At the DFT-LDA level, Al2PAs(100) surface in Pmn2_1 (film thickness 3.9 Å) shows an ionization potential of 6.0 eV.
According to MS2, Rb2BaSn2Se4(100) surface in C2/m (film thickness 8.1 Å) has an ionization potential of 4.9 eV.
At the r²SCAN+D3(BJ)-ATM+SOC level, CaYIr(110) surface in F-43m (film thickness 7.1 Å) shows an ionization potential of 3.1 eV.
According to rVV10, a nanosheet of AsP3 in Cm (number of layers: 3) (remark: doubtful) has an ionization potential of 5.5 eV.
According to N12, CsRbHOCl(010) surface in Cm (film thickness 8.6 Å) has an ionization potential of 3.6 eV.
At the sX-LDA level, the (11-20) surface of CdCN2 in R-3m (12.3 Å film) shows an ionization potential of 5.7 eV.
At the DFT-LDA level, In2GaP2As(100) surface in I-4m2 (film thickness 6.1 Å) shows an ionization potential of 5.2 eV.
At the DFT (PBEsol) level, Sr2TeBr2(11-20) surface in P-3m1 (film thickness 9.5 Å) shows an ionization potential of 4.7 eV.
Experimentally, SrZn2P2 (P-3m1) has an ionisation energy of 5 eV (powder, photoelectron yield spectroscopy). At the TM level, SrZn2P2(101) surface in I4/mmm (film thickness 11.2 Å) shows an ionization potential of 4.7 eV.
According to mBEEF, a sheet of In3Ga3SeTe5 in Cm (2 layers) (remark: doubtful) has an ionization potential of 5.3 eV.
At the N12 level, PbCd2ZnSe4(010) surface in Cm (film thickness 10.6 Å) shows an ionization potential of 4.8 eV.
At the HSE06 hybrid DFT level, SrCuP(11-20) surface in P-6m2 (film thickness 10.1 Å) shows an ionization potential of 3.4 eV.
According to HSE06 hybrid DFT, the (001) surface of NiTa2O6 in P42/mnm (13.5 Å film) has an ionization potential of 8.2 eV.
At the DFT (PBEsol) level, MgCd3Te4(010) surface in Cm (film thickness 11.5 Å) shows an ionization potential of 5.5 eV.
At the DFT (PBEsol) level, Ge_I (site 2 of 2) in a sheet of LiInI4O12 (1/8 substitution) shows an ionization potential of 7.0 eV.
According to HSE06 hybrid DFT, InAl2B2As5(11-20) surface in R3m (film thickness 5.7 Å) has an ionization potential of 4.8 eV.
According to r2SCAN meta-GGA, the (100) surface of Ag2GeS2Se in Cmc21 (17.7 Å film) has an ionization potential of 5.7 eV.
At the HISS level, the (001) surface of monoclinic Y2O3 in C2/m (5.6 Å film) shows an ionization potential of 4.1 eV.
According to HSE06 hybrid DFT, Ga2Al3As5(010) surface in Cm (film thickness 8.0 Å) has an ionization potential of 5.7 eV.
At the HSE06 hybrid DFT level, K3BiO4(100) surface in P-1 (film thickness 12.1 Å) shows an ionization potential of 5.4 eV.
According to r2SCAN meta-GGA, hexagonal YH3O3(0001) surface (film thickness 5.2 Å) has an ionization potential of 5.8 eV.
According to HISS+SOC, a nanosheet of ZrOTe in P4/nmm (1-layer) has an ionization potential of 5.7 eV.
According to r²SCAN+SOC, the (110) surface of SrHN in I4mm (13.2 Å film) has an ionization potential of 2.3 eV.
At the HISS level, Sr2Sn3O8(110) surface in C2/m (film thickness 5.6 Å) shows an ionization potential of 7.0 eV.
According to HSE06 hybrid DFT, the (100) surface of ZrTiO4 in P-421m (11.8 Å film) has an ionization potential of 8.5 eV.
At the HSE06 hybrid DFT level, BaO4(100) surface in C2/c (film thickness 4.9 Å) (remark: doubtful: this k-mesh is coarse for a metal) shows an ionization potential of 5.2 eV.
At the HISS level, CsCrSe2(11-20) surface in R-3m (film thickness 9.6 Å) shows an ionization potential of 3.9 eV.
According to DFT (PBEsol), TeSe(001) surface in P2_12_12_1 (film thickness 5.6 Å) has an ionization potential of 4.6 eV.
According to DFT-LDA, MgPb6S7(001) surface in C2/m (film thickness 9.1 Å) has an ionization potential of 4.9 eV.
At the HSE06 hybrid DFT level, Mg2ZnN2(110) surface in I4/mmm (film thickness 11.1 Å) shows an ionization potential of 4.9 eV.
At the HSE06 hybrid DFT level, In4AlN5(010) surface in Cm (film thickness 6.9 Å) shows an ionization potential of 5.7 eV.
According to r²SCAN+SOC, Ga3AlN2As2(010) surface in Cm (film thickness 3.5 Å) has an ionization potential of 5.6 eV.